Computed values

When neutral Va_{V} (site 2 of 2) in hexagonal WV2 (P63/mmc, no. 194) (36-atom supercell, V-rich conditions) is calculated with DFT-PBEsol, the defect formation energy is 2.54 eV.

When La2PdAs (Cmcm) is calculated with MACE-MPA-0 (machine-learned potential), the bulk modulus is 57 GPa.

Experimentally, CuUCsS3 (Cmcm) has a = 4, b = 15.172, c = 10.326 Å (153 K, diffraction, on the paper's own axes). When orthorhombic CuUCsS3 (Cmcm, no. 63) is calculated with DFT-PBEsol, the lattice constant a is 3.905 Å, the lattice constant b is 15.19 Å and the lattice constant c is 10.12 Å.

When the (110) face of tetragonal Cu4Rh3 (I4/mmm, no. 139) (thickness t = 7.5 Å) is calculated with DFT (LDA), the density of states within about 0.2 eV of the Fermi level is 1.336 states/eV per atom.